{"compound": "intermetallic BaPt3Cu2", "space_group": "#191", "system": "-2.4% uniaxial strain parallel to [0001]", "method": "PET-OMAD-S (machine-learned potential)", "total energy per atom referenced to zero strain [meV/atom]": 5.332, "uniaxial normal stress (compression negative) [GPa]": -4.017}
{"compound": "intermetallic NiFe", "space_group": "#221", "method": "mBEEF", "average volume per atom [Å³ per atom]": 11.4, "expt.": "NiFe (P4/mmm): volume 11.49 Å³/atom (diffraction)"}
{"compound": "In2Al5As6Sb", "space_group": "#160", "method": "vdW-DF3-opt1", "formation energy per atom [eV atom⁻¹]": -0.34}
{"compound": "Zr2CoNiSi2 (zirconium cobalt nickel silicide)", "space_group": "#12", "system": "-0.75% uniaxial strain parallel to [100]", "method": "optB86b-vdW", "density of states N(E) averaged over approximately E_F ± 0.2 eV [states/eV per atom]": 0.596}
{"compound": "ZrPtS4 (zirconium platinum sulfide)", "space_group": "#10", "system": "biaxially strained by +1% in the (100) plane", "method": "rev-vdW-DF2", "average volume per atom [Å³ per atom]": 20.6}
{"compound": "AgZnCdTlS4", "space_group": "Aem2", "method": "PET-OMat-S+D3(BJ) (machine-learned potential)", "incompressibility [GPa]": 59}
{"compound": "intermetallic Ni2CuSn", "space_group": "#123", "method": "DFT-PBEsol", "elastic constant C13 [GPa]": 147.0, "elastic constant C33 [GPa]": 226.5, "elastic constant C44 [GPa]": 88.50, "ν (Hill average)": 0.328, "aggregate compressional wave velocity V_P [km s⁻¹]": 5.175, "isotropic aggregate V_S [km s⁻¹]": 2.617}
{"compound": "Mg6SnO8 (magnesium tin oxide)", "space_group": "#225", "method": "rigid-ion Morse (force field)", "average volume per atom [Å³ per atom]": 10.6}
{"compound": "SrCu2O3 (strontium copper oxide)", "space_group": "#59", "system": "20 GPa", "method": "PET-MAD-S 1.6 (machine-learned potential)", "average volume per atom [Å³ per atom]": 11.2}
{"compound": "KYIn2Cl6 (potassium yttrium indium chloride)", "space_group": "#146", "system": "applied [1-100]–[0001] shear of +3%", "method": "hybrid DFT (HSE06)", "mean nearest-neighbour (NN) spacing [Å]": 2.787, "shortest Cl–X distance (X in the first shell) [Å]": 2.623, "distance from Cl to its farthest first-shell neighbor [Å]": 2.672}
{"compound": "pyrite PdSe2", "system": "4 GPa", "method": "DFT-PBEsol", "average volume per atom [Å³ per atom]": 18.7, "expt.": "PdSe2 (Pbca) at ambient pressure: volume 21.20 Å³/atom (diffraction)"}
{"compound": "Zr4AgC2Bi", "space_group": "P-6m2", "method": "DFT-PBEsol", "formation energy per atom [eV atom⁻¹]": -0.62}
{"compound": "Hf2ZrVN4", "space_group": "Pmmm", "system": "at 6 GPa", "method": "MACE-MPA-0 (machine-learned potential)", "average volume per atom [Å³ per atom]": 11.0}
{"compound": "RePtS3Se", "space_group": "#156", "system": "in the unit cell of TaPtS3Se", "method": "hybrid DFT (HSE06)", "magnetic moment per atom [Bohr magnetons per atom]": 0.16}
{"compound": "C4H7BrINTe2", "space_group": "Cc", "system": "+2% uniaxial strain along [001], other dimensions held", "method": "hybrid DFT (HSE06)", "total energy per atom referenced to zero strain [meV/atom]": 0.169, "uniaxial normal stress (compression negative) [GPa]": 0.119}
{"compound": "SrTiF6 (strontium titanium fluoride)", "space_group": "#166", "method": "DFT-PBEsol", "formation energy per atom [eV atom⁻¹]": -3.64}
{"compound": "intermetallic Ag2CoAl3", "space_group": "#156", "method": "DFT-PBEsol", "spin polarization near E_F [%]": -34.81, "largest on-site spin moment [Bohr magnetons]": 0.931}
{"compound": "ReFeCoGe (rhenium iron cobalt germanide)", "space_group": "#216", "method": "MACE-MPA-0 (machine-learned potential)", "average volume per atom [Å³ per atom]": 12.5}
{"compound": "Fe2Au5Si (iron gold silicide)", "space_group": "#55", "method": "hybrid DFT (HSE06)", "remark": "not the ground state", "density of states N(E) averaged over approximately E_F ± 0.4 eV [states/eV per atom]": 0.302, "spin polarization near E_F [%]": -22.68, "largest on-site spin moment [Bohr magnetons]": 3.330}
{"compound": "Sc2GeO4", "space_group": "#227", "system": "8 GPa", "method": "DD-PBE0", "calculated energy gap [eV]": 3.02}
{"compound": "Hf5ZrSn2Ge (hafnium zirconium tin germanide)", "space_group": "#38", "system": "+1.2% uniaxial strain parallel to [010]", "method": "DFT (r2SCAN)", "lattice constant a [Å]": 3.790, "b lattice parameter [Å]": 13.32, "c [Å]": 7.599, "density [g/cm3]": 11.20, "mean nearest-neighbour (NN) spacing [Å]": 2.839, "shortest Zr–X distance (X in the first shell) [Å]": 2.692}
{"compound": "BiSb3S3", "space_group": "#166", "system": "biaxially strained by +2% in the (0001) plane, cell otherwise fixed", "method": "DFT (r2SCAN)", "density of states N(E) averaged over approximately E_F ± 0.4 eV [states/eV per atom]": 0.086}
{"compound": "intermetallic SrPtCu4", "space_group": "#187", "method": "DFT-PBEsol", "average volume per atom [Å³ per atom]": 16.0}
{"compound": "AgMnSe2 (silver manganese selenide)", "space_group": "#160", "method": "DFT (LDA)", "remark": "doubtful: it relaxed to a cell whose proportions differ from the given one's by over 8%", "formation energy per atom [eV atom⁻¹]": -0.15}